Q: What does optB88-vdW give for Ti3AlC [Pm-3m]?
A: The density of states within about 0.2 eV of the Fermi energy is 0.618 states/eV per atom.

Task: estimate the r²SCAN result for BaBe2N2 (barium beryllium nitride) [I4/mcm].
Answer: G_Hill 64.47 GPa, E_Hill 160.7 GPa, second-order elastic constant C11 234.4 GPa, second-order elastic constant C12 136.3 GPa and second-order elastic constant C13 32.07 GPa

Task: estimate the r²SCAN result for Sc3AlGeO8 [Cm].
Answer: cell volume per atom 11.3 Å³/atom

Task: estimate the mBEEF result for Pb2O3 (lead oxide) [P21/c] (remark: doubtful: it includes the strain energy of another functional's geometry).
Answer: formation energy per atom -1.08 eV atom⁻¹
In experiments on it, the formation enthalpy is -491.7 kJ/mol (298 K).

Task: estimate the vdW-DF-C09 result for Y2CuAu [Fm-3m].
Answer: lowest optical phonon frequency at Γ (imaginary shown as negative) 75.10 cm-1

Task: estimate the GGA-PBEsol result for Ti2NbAlC2 [P3m1].
Answer: second-order elastic constant C33 305.5 GPa, second-order elastic constant C44 142.3 GPa, Voigt-Reuss-Hill Poisson ratio ν_VRH 0.202, vL (polycrystal) 8.257 km s⁻¹, speed of sound (shear waves, polycrystal) 5.048 km s⁻¹ and θD from elastic constants 711.1 K

Q: What does MACE-MPA-0 (machine-learned potential) give for TaNb3AsBi3 [Pmm2] (uniaxial [010] strain of -1.2%)?
A: The cell volume per atom is 21.7 Å³/atom.

Task: estimate the r²SCAN result for In3Ga2P4As [Imm2].
Answer: directionally averaged hole effective mass (harmonic mean) 0.175 mₑ

Q: What does GGA-PBEsol give for In4GaAsSb4 [R3m] (pressurized to 6 GPa)?
A: The calculated E_gap is 0.00 eV.

Task: estimate the r²SCAN+SOC result for TiTa2CN2 [P-3m1].
Answer: calculated E_gap 0.00 eV

Task: estimate the r²SCAN result for intermetallic YPd [Cmcm].
Answer: cell volume per atom 22.3 Å³/atom

Q: What does r²SCAN give for Cu2SiSe3 [Imm2]?
A: The density of states within about 0.2 eV of the Fermi energy is 0.073 states/eV per atom.

Task: estimate the SevenNet-l3i5 (machine-learned potential) result for intermetallic SmIrPt [Imma].
Answer: G_Hill 48.26 GPa, E_Hill 132.4 GPa, Voigt-Reuss-Hill Poisson ratio ν_VRH 0.371, vL (polycrystal) 3.888 km s⁻¹, speed of sound (shear waves, polycrystal) 1.758 km s⁻¹ and θD from elastic constants 220.9 K

Task: estimate the rev-vdW-DF2 result for Ga2Al5P4As3 [R3m].
Answer: calculated Eg (direct) 1.323 eV

Q: What does LDA give for Cd4SeSPo2 [I-4]?
A: The bulk modulus is 55 GPa.

Task: estimate the r²SCAN result for SrPd2SiP [I4mm] (cell parameters taken from SrPd2GeP) (remark: without LO-TO splitting).
Answer: ω_max(Γ) 311 cm-1

Task: estimate the SevenNet-0 (machine-learned potential) result for Hf3NbGa2N2 [P3m1].
Answer: bulk modulus 156 GPa

Task: estimate the LDA result for intermetallic Ba2Ag [P-3m1].
Answer: formation energy per atom -0.08 eV atom⁻¹

Task: estimate the PET-MAD-S 1.6 (machine-learned potential) result for HfSiO4 [I41/amd] (+1.5% shear strain between [110] and [001]).
Answer: average κL at 300 K 20.26 W/m·K, 300 K lattice thermal conductivity (LTC) transverse to the c axis 18.55 W/m·K, lattice thermal conductivity in the c direction at 300 K 23.68 W/m·K and average κL at 300 K (isotopically pure) 20.41 W/m·K
As measured, unstrained HfSiO4 (I41/amd) has a thermal conductivity of 11 W/(m K) (polycrystal, 295 K).

Task: estimate the PET-OMAD-S+D3(BJ) (machine-learned potential) result for HgI (mercury iodide) [I4/mmm].
Answer: cell volume per atom 33.5 Å³/atom
Experimentally, it has a volume of 34.92 Å³/atom (150 K, diffraction).

Q: What does GGA-PBEsol give for intermetallic HfRuCoAl [F-43m]?
A: The calculated E_gap is 0.00 eV.

Task: estimate the r²SCAN result for KN3 (potassium nitride) [P4/mmm].
Answer: directionally averaged hole effective mass (harmonic mean) 2.002 mₑ

Task: estimate the GGA-PBEsol result for AlGa3N4 (aluminum gallium nitride) [P-43m].
Answer: highest Γ-point phonon frequency of the simulation cell 692.3 cm-1 and mixing enthalpy with respect to F-43m AlN and F-43m GaN 1.431 meV per atom

Task: estimate the GGA-PBEsol result for Au4SnSiBi4 [Pm].
Answer: shortest Si–neighbor distance in the first coordination shell 2.396 Å and longest Si–X distance (X = first-shell neighbor) 2.498 Å

Q: What does GGA-PBEsol give for CaP2N4 [Cc]?
A: The θD from elastic constants is 659.2 K.

Task: estimate the PET-OMat-S (machine-learned potential) result for intermetallic Ti2Mo2Ru [I4/mmm].
Answer: cell volume per atom 15.3 Å³/atom

Q: What does HSE give for Cd2Zn3S2Se3 [R3m] ((11-20)-plane biaxial strain: +1%)?
A: The lattice parameter c is 50.78 Å, the crystal density is 4.925 g cm⁻³, the avg. NN distance rNN is 2.465 Å, the shortest Cd–neighbor distance in the first coordination shell is 2.532 Å, the longest Cd–X distance (X = first-shell neighbor) is 2.657 Å and the perpendicular strain ε⊥ along the (11-20) normal is -0.817 %.

Q: What does LDA give for CaGa2O4 (calcium gallium oxide) [Cmcm]?
A: The CBM effective mass is 0.27 mₑ.

Task: estimate the PET-OMat-S (machine-learned potential) result for Cu2SiO4 [I-42d] ((001)-plane biaxial strain: +0.8%).
Answer: cell volume per atom 11.5 Å³/atom

Q: What does r²SCAN give for HfMoGe (hafnium molybdenum germanide) [Pnma] ((100) biaxial strain, ε∥ = +4.5%, ε⊥ = 0)?
A: The avg. NN distance rNN is 2.704 Å, the shortest Mo–neighbor distance in the first coordination shell is 2.644 Å and the longest Mo–X distance (X = first-shell neighbor) is 2.824 Å.

Q: What does PET-OMAD-S+D3(BJ) (machine-learned potential) give for Sn3S5Se [P31m]?
A: The G_Hill is 25.23 GPa, the E_Hill is 63.59 GPa, the second-order elastic constant C11 is 126.7 GPa, the second-order elastic constant C12 is 40.41 GPa, the second-order elastic constant C13 is 23.72 GPa and the second-order elastic constant C33 is 39.72 GPa.

Q: What does BLYP give for intermetallic MnCo2Zn4 [R-3m]?
A: The density of states within about 0.2 eV of the Fermi energy is 0.554 states/eV per atom, the spin polarization near the Fermi level is -1.09 % and the highest spin magnetic moment among all atomic sites is 3.033 Bohr magnetons.